## NbReSSe₃ (space group P3m1, #156)
r2SCAN+rVV10 results
density of states within about 0.2 eV of the Fermi level: 0.697 states/eV per atom

## Fe₂Ni (space group P3̄m1, #164)
TPSS results
density of states within about 0.2 eV of the Fermi level: 1.128 states/eV per atom
mean Fermi velocity: 2.868 10⁵ m/s
spin polarisation near the Fermi level: -69.09 %
largest spin moment on one atom: 2.564 μB

## PtPbSTe (space group R3m, #160)
DFT (PBE) results
density of states within about 0.2 eV of the Fermi level: 0.401 states/eV per atom
mean Fermi velocity: 6.918 10⁵ m/s

## Pb₂BiTaO₆ (space group P4/mmm, #123), at 9 gigapascals
DFT (PBEsol) results
density of states within about 0.2 eV of the Fermi level: 0.214 states/eV per atom

## Lu₂AuAlSe₅ (space group P3m1, #156)
rev-vdW-DF2 results
density of states within about 0.2 eV of the Fermi level: 0.162 states/eV per atom

## Ag₃Cu₃Al₂ (space group Pm, #6)
DFT-LDA results
density of states within about 0.2 eV of the Fermi level: 0.307 states/eV per atom

## GST124 (space group R3̄m, #166), under biaxial strain of +2.4% in the (0001) plane
r2SCAN meta-GGA results
density of states within about 0.2 eV of the Fermi level: 0.407 states/eV per atom

## SnGe₂Si₅ (space group P3m1, #156), under biaxial strain of -0.8% in the (0001) plane
rev-vdW-DF2 results
density of states within about 0.2 eV of the Fermi level: 0.132 states/eV per atom

## Zr3Ag3In2 (space group Pmm2)
DFT-LDA results
density of states within about 0.2 eV of the Fermi level: 0.814 states/eV per atom

## CrAlB₃ (space group Cm, #8), under biaxial strain of -1% in the (001) plane
DFT (PBE) results
remark: doubtful
density of states within about 0.2 eV of the Fermi level: 0.166 states/eV per atom

## MnSnN₂ (space group P3m1, #156), under biaxial strain of -0.75% in the (0001) plane
DFT-LDA results
density of states within about 0.2 eV of the Fermi level: 0.496 states/eV per atom
spin polarisation near the Fermi level: -35.80 %
largest spin moment on one atom: 2.025 μB

## Nb₆AlP (space group Pm3̄, #200)
DFT (PBE) results
density of states within about 0.2 eV of the Fermi level: 1.099 states/eV per atom

## RbNbF3 (space group Pm-3m)
r2SCAN meta-GGA results
density of states within about 0.2 eV of the Fermi level: 1.216 states/eV per atom

## SnCdTe2 (space group R-3m), +2.25% shear strain between [0001] and [11-20]
DFT (PBEsol) results
density of states within about 0.2 eV of the Fermi level: 0.273 states/eV per atom
mean Fermi velocity: 6.540 10⁵ m/s
energy relative to the unstrained cell: 1.195 meV/atom
shear stress: 0.590 GPa

## half-Heusler NiMnSb, at 20 gigapascals
DFT (PBEsol) results
density of states within about 0.2 eV of the Fermi level: 0.320 states/eV per atom
mean Fermi velocity: 6.784 10⁵ m/s
spin polarisation near the Fermi level: 36.96 %
largest spin moment on one atom: 3.445 μB
Drude plasma energy (mean over directions): 5.745 eV
resistivity times mean free path, ρλ (mean over directions): 12.69 10⁻¹⁶ Ω m²
experimental value: NiMnSb (F-43m): plasma energy = 4.46 eV (film, 300 K, IR reflectance); NiMnSb (F-43m) at ambient pressure: ordered moment = 3.79 μB (for Mn, 15 K, polarized neutron scattering)

## WMo (space group Cmmm, #65)
TPSS results
density of states within about 0.2 eV of the Fermi level: 0.534 states/eV per atom
mean Fermi velocity: 7.688 10⁵ m/s

## Fe₂CoPd (space group P4/mmm, #123), (001)-plane biaxial strain: -4.5%, cell clamped out of plane
DFT (PBEsol) results
density of states within about 0.2 eV of the Fermi level: 0.855 states/eV per atom
mean Fermi velocity: 3.126 10⁵ m/s
spin polarisation near the Fermi level: -56.10 %
largest spin moment on one atom: 2.722 μB

## WCu (space group R-3m)
DFT (PBEsol) results
density of states within about 0.2 eV of the Fermi level: 0.619 states/eV per atom
mean Fermi velocity: 5.725 10⁵ m/s

## bcc iron, (001)-plane biaxial strain: +2%, cell clamped out of plane
r2SCAN meta-GGA results
density of states within about 0.2 eV of the Fermi level: 0.761 states/eV per atom
mean Fermi velocity: 4.391 10⁵ m/s
spin polarisation near the Fermi level: -67.68 %
largest spin moment on one atom: 2.718 μB
experimental value: unstrained Fe (Im-3m): ordered moment = 2.18 μB (for Fe, spin moment, 3d plus 4s, neutron diffraction)

## PbGe (space group P6₃mc, #186)
PW91 results
density of states within about 0.2 eV of the Fermi level: 0.180 states/eV per atom
mean Fermi velocity: 3.961 10⁵ m/s
energy relative to the I-4m2 structure: -2.81 meV/atom

## α-aluminum, at 6 gigapascals
DFT-LDA results
density of states within about 0.2 eV of the Fermi level: 0.367 states/eV per atom
mean Fermi velocity: 14.79 10⁵ m/s

## Ru₂Pt (space group P3̄m1, #164)
DFT (PBE) results
density of states within about 0.2 eV of the Fermi level: 1.061 states/eV per atom
mean Fermi velocity: 5.107 10⁵ m/s
Drude plasma energy (mean over directions): 7.845 eV
Drude plasma energy (in the basal plane): 8.617 eV
resistivity times mean free path, ρλ (mean over directions): 4.739 10⁻¹⁶ Ω m²
resistivity times mean free path, ρλ (in the basal plane): 3.904 10⁻¹⁶ Ω m²

## SrCd (space group Pm3̄m, #221)
DFT (PBE) results
density of states within about 0.2 eV of the Fermi level: 0.744 states/eV per atom
mean Fermi velocity: 5.574 10⁵ m/s
Drude plasma energy (mean over directions): 4.813 eV
resistivity times mean free path, ρλ (mean over directions): 14.80 10⁻¹⁶ Ω m²

## TaWO4 (space group P-6m2), +1.5% biaxial strain in the (0001) plane, other dimensions held
optB86b-vdW results
density of states within about 0.2 eV of the Fermi level: 0.493 states/eV per atom

## Ta3VC4 (space group Pmmm), on the lattice of Ta3NbC4
vdW-DF-cx results
density of states within about 0.2 eV of the Fermi level: 0.423 states/eV per atom

## InLiO (space group P4/mmm)
DFT (PBE) results
density of states within about 0.2 eV of the Fermi level: 0.140 states/eV per atom

## Ti3IrSi4 (space group Pm), +0.5% biaxial strain in the (001) plane
r2SCAN meta-GGA results
density of states within about 0.2 eV of the Fermi level: 0.481 states/eV per atom
energy relative to the unstrained cell: 0.482 meV/atom
mean in-plane stress, positive in tension: 1.279 GPa

## TiMoN₂ (space group P3̄m1, #164)
DFT (PBE) results
density of states within about 0.2 eV of the Fermi level: 0.290 states/eV per atom

## palladium (space group Fm3̄m, #225)
r2SCAN meta-GGA results
density of states within about 0.2 eV of the Fermi level: 2.063 states/eV per atom
mean Fermi velocity: 2.883 10⁵ m/s
shear modulus (Hill average): 42.71 GPa
Young's modulus (Hill average): 119.0 GPa
elastic constant C11: 214.9 GPa
elastic constant C12: 169.2 GPa
experimental value: shear modulus = 43.6 GPa (fcc), Young's modulus = 113 GPa (polycrystal, 291 K, cast, static or longitudinal vibrations), C11 = 227 GPa (fcc, 300 K), C12 = 176.04 GPa (fcc, single crystal, 300 K, adiabatic)

## CaCdO₂ (space group P4/mmm, #123)
r2SCAN meta-GGA results
density of states within about 0.2 eV of the Fermi level: 0.061 states/eV per atom
elastic constant C11: 264.1 GPa
elastic constant C12: 176.9 GPa
elastic constant C13: 0.61 GPa
elastic constant C33: 159.4 GPa
elastic constant C44: -4.18 GPa

## TaNbN₂ (space group Pmm2, #25), under biaxial strain of +2% in the (001) plane
DFT (PBE) results
density of states within about 0.2 eV of the Fermi level: 0.048 states/eV per atom
energy relative to the unstrained cell: 19.27 meV/atom
mean in-plane stress, positive in tension: 13.69 GPa

## ZrTiVSi3 (space group Amm2)
DFT (PBE) results
density of states within about 0.2 eV of the Fermi level: 0.471 states/eV per atom